GGA-PBE predicts that Sr2Bi2O4BrCl [Amm2] has a first-shell Sr bond distance (max.) of 2.506 Å.

MACE-MPA-0+D3(BJ) (machine-learned potential) gives ZrSiO4 [I-4m2] a wavenumber of the lowest-lying optical phonon at the Brillouin zone centre (negative if imaginary) of 115.5 cm⁻¹.

GW (G0W0 from PBE) predicts that zinc-blende CuCl [F-43m] has a calculated electronic band gap of 1.23 eV. When it is measured, the band gap is 3.4 eV (zincblende).

PET-OMAD-S (machine-learned potential) predicts that zinc-blende BP [F-43m] has a cell volume per atom of 11.5 Å³/atom. Experimentally, it has a volume of 11.77 Å³/atom (diffraction).

SevenNet-l3i5 (machine-learned potential) predicts that CoSn [Pm-3m, cubic] has a cell volume per atom of 15.7 Å³/atom.

GGA-PBEsol gives ordered MgS0.5Se0.5 [P-4m2, tetragonal] (+2% biaxial strain parallel to (001)) a cell volume per atom of 24.5 Å³/atom.

PET-MAD-S 1.6 (machine-learned potential) gives Hg6S5Se [P3m1, trigonal] a G_Hill of 13.09 GPa, a Young's modulus (Voigt–Reuss–Hill average) of 36.27 GPa, an elastic tensor component C11 of 70.54 GPa, an elastic tensor component C12 of 46.21 GPa, an elastic tensor component C13 of 38.68 GPa and an elastic tensor component C33 of 84.68 GPa.

GGA-PBE predicts that Sr3Ru2SnO9 [P4/mmm, tetragonal] (biaxially strained by +2% in the (110) plane, cell otherwise fixed) has an average nearest-neighbor distance of 2.182 Å, a distance from ruthenium to the closest atom in its first coordination shell of 1.991 Å and a first-shell Ru bond distance (max.) of 2.030 Å.

GGA-PBEsol gives WIr3O8 [R-3] (-1.2% biaxial strain in the (0001) plane) a cell volume per atom of 9.7 Å³/atom.

rev-vdW-DF2 gives Ga4O [P-43m, cubic] a formation enthalpy of -0.34 eV per atom.

GFN1-xTB (tight binding) gives WMo2S4Se2 [Cm] (+1.5% uniaxial strain along [010], other dimensions held) a calculated min. direct gap of 1.798 eV.

PBE+D3(BJ) predicts that TiMoS4 [P-6m2, hexagonal] (+1.5% [11-20]/[1-100] shear strain) (remark: doubtful) has a mean density of states in a window of roughly ±0.2 eV centred on E_F of 0.194 states/eV per atom.